DFT results

crystal  symmetry  theory  result  expt.
Ir1 Li1 Sb1  F-43m  PBEsol  total magnetic moment per atom 0.00 μ_B/atom  -
NaLi4InO4  P2/m  r2SCAN+rVV10  binding energy EB of the indirect exciton screened by both electronic and ionic polarisation 0.2057 eV; EB of the lowest-lying exciton with ionic screening included 0.2057 eV; ground-state exciton radius with lattice screening 4.8 angstrom; relative reduction in the lowest exciton's binding energy due to phonon screening 62 %; phonon energy at which the cumulative ionic screening reaches 90% of its total 86 meV  -
Ca1 Na1 Sb1 Te3  P3m1  r2SCAN  atomic volume 32.5 Å3/atom  -
H4 K1 Pd1 Sr1  I4mm  r2SCAN  computed E_gap 0.00 eV  -
Ba3Ge4  C2/m  r2SCAN  computed E_gap 0.00 eV  -
Li1 Mo1 O6 Ta1  P21/c  LDA  formation enthalpy -2.65 eV/atom  -
Rb2NaBiF6  Fm-3m  HSE06  computed direct gap Eg^dir 6.50 eV  -
antiperovskite Sc3InN  Pm-3m  r2SCAN  computed E_gap 0.00 eV  -
Hg1 Pb1 S4 Zr1  I-4  HSE06  computed E_gap 1.96 eV  -
Li1 Pt1 Sb1  Pnma  r2SCAN  fraction of incident solar radiation absorbed by a flat surface 37 %; plasmonic FOM (−Re ε/Im ε) at 633 nm 0.50; optical reflectivity at a wavelength of 633 nm 61 %; visible light transmittance of a film 10 nm thick 36 %; polarised reflectance contrast ΔR at 633 nm 4 points; mean imaginary relative permittivity ε″ due to interband transitions in the 800–2500 nm range 37.6  -
β-TeO3  -  r2SCAN  electron band mass 0.59 m_0  -
B4 C1 N1 Ti4  R-3m  r2SCAN  total magnetic moment per atom 0.00 μ_B/atom  -
Ag1 I1 Pb4 Te4  I4/m  r2SCAN+rVV10  atomic volume 33.1 Å3/atom  -
As1 K3 Sb2 Sn3  Cmc21  r2SCAN+rVV10  hot-hole cooling rate due to polar phonons 0.233 eV/ps; hot-hole polar optical phonon emission time 39.6 fs; hot-hole mass 0.515 m_0; 1/ε∞ − 1/ε_0 entering the cooling rate 0.0214  -
CsBrF  I4/mmm  r2SCAN  ion-clamped dielectric constant 2.77; lowest zone-centre optical mode frequency 32 1/cm; maximum phonon frequency ω_max at Γ (with NAC) 280 1/cm; ω_min of the polar optical modes 63 1/cm; zero-frequency birefringence 1.89  -
F4 Lu1 Rb1  Cmcm  PBE0  formation enthalpy -3.81 eV/atom  -
Li6TeO6  R-3  r2SCAN+rVV10  total magnetic moment per atom 0.00 μ_B/atom  -
InTeI  Pmmn  r2SCAN+rVV10  atomic volume 35.1 Å3/atom  InTeI (P21/c): volume = 38.96 Å³/atom (diffraction)
Co1 O3 V1  P-1  r2SCAN+U  total magnetic moment per atom 0.00 μ_B/atom  -
TaMoSe2S2  P-6m2  r2SCAN  minimum ħω_p over polarizations 0.97 eV; fraction of incident solar radiation absorbed by a flat surface 67 %; plasmonic FOM (−Re ε/Im ε) at 633 nm 0.00; optical reflectivity at a wavelength of 633 nm 33 %; visible light transmittance of a film 10 nm thick 44 %  -
Al1 As1 In3 P3  Pmm2  HSE06  formation energy with respect to competing phases 21 meV atom⁻¹  -
B2 Co2 Gd1 Rh1  Cmmm  r2SCAN  ρ 9.50 g/cm³; cohesive energy per atom 5.71 eV/atom; DOS(EF) 0.288 per eV per atom  -
TaVOs  P3m1  PBEsol  ω_log 22.5 meV; electron–phonon coupling constant times mean square phonon energy 159 meV²  -
InSeI  Pnma  HSE06+D3  computed E_gap 1.68 eV  -
B1 Cs3 N2  P21/c  HSE06  computed E_gap 2.75 eV  -
Cl2 Li3 N3  C2/m  r2SCAN  highest Γ-point phonon frequency without LO–TO splitting 2226 1/cm  -
Be1 C8 Cd3 N8 S8  P1  r2SCAN  computed direct gap Eg^dir 3.62 eV  -
Pd2 Se3 Tl1  R-3m  r2SCAN  ion-clamped dielectric constant 17.08  -
monoclinic GeAs  C2/m  r2SCAN+rVV10  formation enthalpy -0.06 eV/atom  -
Na1 O3 V1  Pc  HSE06  computed direct gap Eg^dir 2.78 eV  Na1 O3 V1 (C2/c): band gap = 3.1 eV (powder, 295 K, diffuse reflectance)
In1 K1 S2  R-3m  r2SCAN  computed E_gap 2.50 eV  -
Si2 Sr1 Tc2  I4/mmm  r2SCAN  atomic volume 18.6 Å3/atom  -